Computed values

We ran DFT-LDA on ordered Sn0.125Si0.875C in Cm (+1.5% shear strain between [001] and [010]) and found that its m_h* (harmonic average over directions) is 0.719 m_e, its E_strained − E_unstrained is 1.366 meV per atom and its τ is 2.736 GPa. When ordered HfGe0.5Si0.5O4 in I-4m2 is calculated with DFT (PBE), the m_h* (harmonic average over directions) is 2.598 m_e. When cubic F2Sr (+1.5% biaxial strain in the (001) plane, other dimensions held) is calculated with DFT (PBE), the m_h* (harmonic average over directions) is 2.310 m_e, the E_strained − E_unstrained is 3.439 meV per atom and the mean in-plane stress σ_∥ (positive = tensile) is 2.182 GPa. We ran DFT (PBEsol) on high quartz (O2Si) (-0.75% biaxial strain in the (10-10) plane) (remark: doubtful) and found that its m_h* (harmonic average over directions) is 2.441 m_e. We ran r2SCAN meta-GGA on ordered W0.5Mo0.5O3 in Cmcm (Cmcm order with 100% unlike pairs) (remark: doubtful) and found that its m_h* (harmonic average over directions) is 3.549 m_e. When MoSSe in Cm (-3.6% biaxial strain in the (100) plane) is calculated with PBE+D3(BJ) (remark: doubtful), the m_h* (harmonic average over directions) is 1.151 m_e. When Bi2GeTe4 in R-3m is calculated with rev-vdW-DF2, the m_h* (harmonic average over directions) is 0.088 m_e. We ran DFT (PBEsol) on ordered MgS0.5Se0.25Te0.25 in Imma (Imma order with 62% unlike pairs) and found that its m_h* (harmonic average over directions) is 0.326 m_e, its highest Gamma-point phonon wavenumber of the calculated cell is 347.2 cm^-1 and its energy relative to the ordered Cmmm structure is -20.01 meV per atom. We ran DFT (PBEsol) on In5AlP4As2 in Cm (+1% biaxial strain in the (001) plane) and found that its m_h* (harmonic average over directions) is 0.098 m_e, its E_strained − E_unstrained is 2.100 meV per atom and its mean in-plane stress σ_∥ (positive = tensile) is 1.325 GPa. We ran DFT-LDA on Ge3Hf3N8 in P-6 and found that its m_h* (harmonic average over directions) is 1.282 m_e. We ran PW91 on an isolated sheet of ordered W0.5Mo0.5Se2 (-2% biaxial strain in its plane) and found that its m_h* (harmonic average over directions) is 0.579 m_e. We ran DFT (PBE) on BiO4Sb in I41/a (at 7.5 GPa) (remark: doubtful) and found that its m_h* (harmonic average over directions) is 1.548 m_e. We ran DFT (PBEsol) on HgMg3O6Zn2 in Cm (remark: doubtful) and found that its m_h* (harmonic average over directions) is 0.994 m_e. We ran DFT (PBE) on Al3As4B in Cm and found that its m_h* (harmonic average over directions) is 0.197 m_e. When LaO8TaTi2 in I-4m2 is calculated with DFT (PBE), the m_h* (harmonic average over directions) is 1.362 m_e, the arithmetic mean of the Voigt and Reuss shear moduli is 52.59 GPa, the Hill Young's modulus E_H is 142.9 GPa, the elastic stiffness coefficient c11 is 295.4 GPa and the elastic stiffness coefficient c12 is 72.38 GPa. We ran PBE+D3(BJ) on ordered In0.5Ga0.5Se0.5Te0.5 in P3m1 (+5.4% shear strain between [11-20] and [1-100]) (remark: doubtful: the gap is so narrow that the bands may be inverted) and found that its m_h* (harmonic average over directions) is 0.118 m_e. When AgF4NiTl in I4mm is calculated with DFT (PBE), the m_h* (harmonic average over directions) is 1.343 m_e and the largest on-site spin moment is 1.706 μB. We ran PBE+D3 on Sr3AsCl3 in Pm-3m (on the lattice of Sr3PCl3) and found that its m_h* (harmonic average over directions) is 0.355 m_e. When KLaO6SrTe in F-43m is calculated with DFT (PBE) (remark: doubtful), the m_h* (harmonic average over directions) is 1.702 m_e. When ordered InGa0.5Al0.5O3 in P-6m2 is calculated with SCAN (remark: doubtful), the m_h* (harmonic average over directions) is 1.991 m_e. When Cd2HgZnTe4 in P3m1 (P3m1 order with 30% unlike pairs) is calculated with r2SCAN meta-GGA, the m_h* (harmonic average over directions) is 0.162 m_e and the ΔE relative to the P3m1 ordered structure (20% unlike pairs) is 0.381 meV per atom. We ran DFT (PBE) on LiO2Sb in C2/c (remark: doubtful) and found that its m_h* (harmonic average over directions) is 0.976 m_e. When Cd3Ga2O8Sn in Cm is calculated with PBE+D3(BJ) (remark: doubtful), the m_h* (harmonic average over directions) is 1.909 m_e. When a sheet of Cu2WS2Se2 is calculated with DFT-LDA, the m_h* (harmonic average over directions) is 0.500 m_e. We ran DFT-LDA on AlInLaN3 in P3m1 and found that its m_h* (harmonic average over directions) is 0.646 m_e. When InGaAl2N4 in Pm (+2.4% biaxial strain in the (010) plane, other dimensions held) is calculated with DFT (PBEsol), the m_h* (harmonic average over directions) is 0.470 m_e, the E_strained − E_unstrained is 17.28 meV per atom and the mean in-plane stress σ_∥ (positive = tensile) is 9.451 GPa. We ran DFT (PBE) on ordered Ti0.5Zr0.5O2 in R-3m (at 9 GPa) and found that its m_h* (harmonic average over directions) is 0.648 m_e. We ran DFT (PBE) on PbAl2HfO6 in P4/mmm (at 4 GPa) and found that its m_h* (harmonic average over directions) is 0.437 m_e. When an isolated sheet of AsBi2SbSe3Te3 (-1% biaxial strain in its plane) is calculated with DFT (PBEsol) (remark: doubtful), the m_h* (harmonic average over directions) is 0.472 m_e. Experiment gives unstrained NaMnBi (P4/nmm) an ordered moment of 4.5 μB (for Mn, give or take 0.1, at 16 K, by neutron diffraction). When NaMnBi in P4/nmm (-0.75% biaxial strain in the (110) plane) is calculated with DFT (PBE), the m_h* (harmonic average over directions) is 0.281 m_e, the largest on-site spin moment is 3.704 μB, the E_strained − E_unstrained is 0.575 meV per atom and the mean in-plane stress σ_∥ (positive = tensile) is -0.409 GPa. When ordered Mg0.5Zn0.5Se in R-3m (-1% uniaxial strain along [0001]) is calculated with DFT (PBEsol) (remark: doubtful: the gap is so narrow that the bands may be inverted), the m_h* (harmonic average over directions) is 0.542 m_e. We ran DFT (PBE) on AlLaO3 in Imma (at 1.5 GPa) and found that its m_h* (harmonic average over directions) is 1.562 m_e.